Calculated properties

| formula | space group | case | theory | remark | result | lab value |
|---|---|---|---|---|---|---|
| AlCu | R-3m, #166 | - | MS2 | - | density of states within about 0.4 eV of the Fermi level 0.308 states/eV per atom | - |
| Al2SeS | P-6m2, #187 | neutral Se interstitial (Se_i), vs. pure elements, 32 atoms/cell | DFT-LDA | doubtful: it includes the strain energy of another functional's geometry | defect formation energy -0.41 eV | - |
| InGa2Al2N5 | Cm | - | GGA-PBEsol | - | volume 11.7 Å³ per atom | - |
| BiSbSTe2 | Cm, #8 | - | r2SCAN+rVV10 | doubtful: it includes the strain energy of another functional's geometry | energy of formation -0.25 eV per atom | - |
| TiNb2Mo2N5 | P3m1, #156 | neutral vacancy on the Nb sublattice (V_Nb) (site 1 of 2), 40-atom host supercell | r²SCAN | - | density of states within about 0.4 eV of the Fermi level 0.371 states/eV per atom | - |
| RbTlBi2O4 | C2, #5 | - | r²SCAN | - | calculated band gap 2.22 eV | - |
| CuZnSSe | P3m1, #156 | - | GGA-PBEsol | - | density of states within about 0.2 eV of the Fermi level 0.469 states/eV per atom; mean Fermi velocity 3.979 10⁵ m/s | - |
| BiInSe3 | R3m | sheet, 2 layers | PBE+D3(BJ) | doubtful | ionization potential 5.33 eV | - |
| NbW2S3Se3 | - | neutral vacancy on the Se sublattice (V_Se) (next to 3 W) in a sheet, 27-atom host supercell | GFN1-xTB (tight binding) | - | density of states within about 0.4 eV of the Fermi level 0.419 states/eV per atom | - |
| Sn3SiO8 | C2/m | neutral O vacancy (next to 1 Si), 36-atom cell, from the pure elements | GGA-PBEsol | doubtful: it includes the strain energy of another functional's geometry | defect formation energy 3.69 eV | - |
| GaAl2PAs2 | Cm, #8 | - | r²SCAN | - | lattice constant a 13.14 Å; lattice constant b 3.967 Å; lattice constant c 5.601 Å; β of the conventional cell 115.2 ° | - |
| Re2SbS2 | P2_1/m, #11 | - | GGA-PBEsol | - | density of states within about 0.4 eV of the Fermi level 0.481 states/eV per atom | - |
| Hf3ZrO8 | I-42m, #121 | neutral vacancy on the O sublattice (V_O) (4-fold site), 24-atom host supercell | revPBE | - | calculated widest gap near the Fermi level 2.532 eV; calculated gap between filled and empty levels 1.161 eV | - |
| GaAl5Sb6 | P3m1, #156 | neutral interstitial Li (Li_i), 36-atom host supercell | PBE+D3 | - | calculated widest gap near the Fermi level 0.763 eV; calculated gap between filled and empty levels 0.000 eV | - |
| MoCo3(111) slab | Pm-3m, #221 | 4.1-Å-thick slab | EAM (force field) | - | surface energy 1.76 J/m² | - |
| TiGeSi | F222, #22 | Ga-on-Ge substitution (Ga_Ge), 1 out of 12 | r2SCAN+D3(BJ)-ATM | doubtful: it includes the strain energy of another functional's geometry | substitution energy 0.10 eV | - |
| PbSiC2(11-20) slab | R3m, #160 | 5.1-Å-thick slab | PBEsol+D3(BJ) | doubtful: it includes the strain energy of another functional's geometry | surface energy 1.49 J/m² | - |
| LaY2LuO6 | Pm, #6 | Hf-on-Y substitution (Hf_Y) (7-fold site), 1 out of 6 | r²SCAN | - | calculated widest gap near the Fermi level 3.513 eV; calculated gap between filled and empty levels 0.560 eV | - |
| Nb2VCN2 | Amm2, #38 | - | r²SCAN | - | density of states within about 0.4 eV of the Fermi level 0.487 states/eV per atom | - |
| Ti2SO | Imm2, #44 | - | SevenNet-0 (machine-learned potential) | - | volume 12.8 Å³ per atom | - |
| TiVSi4 | F222 | - | PET-OMAD-S (machine-learned potential) | - | bulk modulus 153 GPa | - |
| TaNb5C2N4 | P1, #1 | neutral vacancy on the Nb sublattice (V_Nb) (site 5 of 5), 24-atom host supercell | SCAN | - | density of states within about 0.4 eV of the Fermi level 0.323 states/eV per atom | - |
| HfZrC2 | R-3m | (10-10) surface, 3.8 Å film | GGA-PBEsol | - | surface energy 3.04 J/m² | - |
| MoCoSi | Pnma, #62 | - | GGA-PBE | - | density of states within about 0.4 eV of the Fermi level 0.829 states/eV per atom | - |
| In5P4Sb | I-4m2, #119 | Mg-on-In substitution (Mg_In) (site 3 of 3), x_Mg = 10% | GGA-PBEsol | doubtful | net spin moment of the cell 0.335 μB; largest spin moment on one atom 0.064 μB | - |
| In2GaN3(100) slab | Cmc2_1, #36 | 15.6-Å-thick slab | GGA-PBE | - | ionization potential 5.17 eV | - |
| AuAlAsBr(010) slab | Cc, #9 | 22.8-Å-thick slab | HSE06@PBE | - | calculated smallest direct gap 2.272 eV | - |
| tetragonal cesium hydrogen difluoride(100) slab | - | 9.2-Å-thick slab | HSE06@PBE | - | electron affinity 0.89 eV | - |
| Ge2SiC3 | Cm, #8 | - | MACE-MPA-0 (machine-learned potential) | - | shear modulus (Hill average) 65.43 GPa; Young's modulus (Hill average) 169.8 GPa; Poisson's ratio (Hill average) 0.298; Vickers hardness (empirical estimate) 9.879 GPa; longitudinal speed of sound in a polycrystal 6.885 km/s; transverse speed of sound in a polycrystal 3.695 km/s | - |
| Mn2P (dimanganese phosphide) | P-62m, #189 | (10-10) facet, 5.2-Å-thick slab | GGA-PBEsol | - | net moment 1.61 μB per atom | - |
| wurtzite ZnS | P63mc | (10-10) surface, 9.8 Å film | GGA-PBE | - | calculated smallest direct gap 2.359 eV | bulk ZnS (2H, P63mc): band gap = 3.91 eV (2 K, gap at Gamma) |
| wurtzite gallium antimonide(10-10) slab | - | 7.5-Å-thick slab | DFT-LDA | - | calculated band gap 0.47 eV | GaSb (P63mc): band gap = 0.84 eV (nanostructure, monochromated valence EELS onset) |